First-principles data

Task: estimate the r²SCAN+rVV10 result for the (211) surface of SrNd2Se4 (space group I-42d).
Answer: surface energy σ 0.84 J/m2

Q: What does r2SCAN meta-GGA give for a (112̄0) slab of rhombohedral Cu₃O₂ (space group R3̄m, no. 166)?
A: The energy of adsorption of H₂O (r²SCAN meta-GGA) is -0.54 eV, the energy of adsorption of NH₃ (r²SCAN meta-GGA) is -0.68 eV and the r²SCAN relative adsorption energy ΔΔE_ads(H₂O − NH₃) is 0.137 eV.

Task: estimate the r²SCAN+rVV10 result for CaCuSn3 (space group Cmmm).
Answer: E_form -0.33 eV/atom

Q: What does r²SCAN+rVV10 give for a (3 1 0) slab of orthorhombic GaCdCuS₃ (space group C222₁, no. 20) (against: water)?
A: The depth of the valence band maximum below the vacuum level in semilocal DFT is 5.31 eV and the CBM depth below vacuum (semi-local functional) is 4.32 eV.

Task: estimate the r2SCAN meta-GGA result for a (011̄5) slab of rhombohedral lanthanum scandate (space group R3̄c, no. 167).
Answer: surface energy σ 1.36 J/m2

Q: What does the study of adsorption in BEEF-vdW (on RPBE's structures) give for the (010) surface of Zr3GaC (space group Cmcm)?
A: The BEEF-vdW ensemble uncertainty in the H adsorption energy is 0.10 eV.

Q: What does r2SCAN meta-GGA give for a (011̄2) slab of rhombohedral AlIr₃Pr₂ (space group R3̄m, no. 166)?
A: The electron work function is 3.37 eV.

Q: What does HSE06, as a correction to r²SCAN+rVV10 give for a (1 1 0) slab of cubic ordered In₀.₇₅Al₀.₂₅As (space group P4̄3m, no. 215)?
A: The IP (HSE06) is 5.40 eV and the E_vac − EC (HSE06) is 4.17 eV.

Task: estimate the the study of doping limits (r²SCAN, against HSE06's band edges) result for monoclinic NbPr₂LiO₆ (space group P2₁/c, no. 14).
Answer: EF − EV at the p-type doping limit 1.68 eV and depth of the n-type pinning level below the bottom of the conduction band 0.61 eV

Q: What does r2SCAN meta-GGA give for a neutral vacant Sc site (Va_Sc) in B2 PdSc?
A: The change in total supercell magnetisation on introducing a vacancy is 0.00 μ_B.

Q: What does r2SCAN meta-GGA give for orthorhombic Pd₂Lu₇Te₂ (space group Imm2, no. 44)?
A: The magnetic moment per atom is 0.00 μB per atom.

Task: estimate the DD-RSH-CAM with spin-orbit coupling result for orthorhombic Ge₂SiO₆ (space group Ibam, no. 72).
Answer: theoretical band gap Eg 9.03 eV

Q: What does r2SCAN meta-GGA give for the (010) surface of MnFeSi2 (space group P21) (remark: on the MnSi side of (010), next to Fe, Mn and Si)?
A: The adsorption energy ΔE_ads of N₂ dissociated into neighboring fragments, calculated with r2SCAN is -0.43 eV.

Task: estimate the r²SCAN+U+rVV10 result for popovite (Cu₅O₁₀As₂).
Answer: bulk modulus K 99 GPa

Task: estimate the r2SCAN meta-GGA result for rhombohedral Sc₅AsSe₄ (space group R3̄m, no. 166).
Answer: magnetic moment per atom 0.00 μB per atom

Q: What does r2SCAN meta-GGA give for trigonal barium zinc niobate (space group P3̄m1, no. 164)?
A: The cell volume per atom is 13.8 A^3/atom.

Q: What does r2SCAN meta-GGA give for a (101̄0) slab of hexagonal Zn₄Mg₆Ac (space group P6̄m2, no. 187) (remark: on the Ac side of (10−10), C next to Ac, H to Ac and Zn)?
A: The dissociation barrier of adsorbed CH₄ (r2SCAN) is 0.98 eV, the CH₄ dissociation barrier starting from the gas-phase molecule at the r2SCAN level is 0.817 eV and the r2SCAN TS energy for CH₄ dissociation relative to the gas-phase molecule and clean surface is 0.82 eV.

Q: What does the study of a defect in HSE06 (with r²SCAN's lattice and size correction) give for Zn on Si's site in 24R-SiC (space group R3m)?
A: The HSE06 donor ionization energy is 2.50 eV, the defect acceptor charge transition level (CTL) relative to EV from the HSE06 hybrid functional is 0.78 eV and the ionisation energy of the defect's deepest level with respect to the nearer band edge (HSE06) is 1.26 eV.

Task: estimate the RPBE result for a (0001) slab of hexagonal Ru₃W (space group P6̄m2, no. 187).
Answer: ΔE_ads of undissociated N₂ at the RPBE level -0.32 eV

Q: What does r2SCAN meta-GGA give for tetragonal ZnLaSbO (space group P4/nmm, no. 129)?
A: The cell volume per atom is 21.4 A^3/atom.

Task: estimate the r2SCAN meta-GGA result for rhombohedral ordered PrTe₀.₇₅Se₀.₂₅ (space group R3̄m, no. 166).
Answer: modulus of rigidity (G) 26 GPa and elastic modulus 69 GPa

Q: What does r2SCAN meta-GGA give for interstitial Na in Bi2Mg4O9 (space group P-3c1)?
A: The partial atomic volume of a single added Na atom is 13.1 Å3 and the net spin moment change of the simulation cell after inserting one sodium atom is 0.00 μ_B.

Q: What does r2SCAN meta-GGA give for trigonal Ni₂₅Si₉ (space group P3̄, no. 147)?
A: The bulk modulus K is 225 GPa.

Task: estimate the HSE06 hybrid DFT result for cubic cesium hexachlorotitanate (space group Fm3̄m, no. 225).
Answer: theoretical band gap Eg 3.57 eV
Experiment gives Cs2TiCl6 (Fm-3m) an optical gap of 2.54 eV (film, optical absorption onset).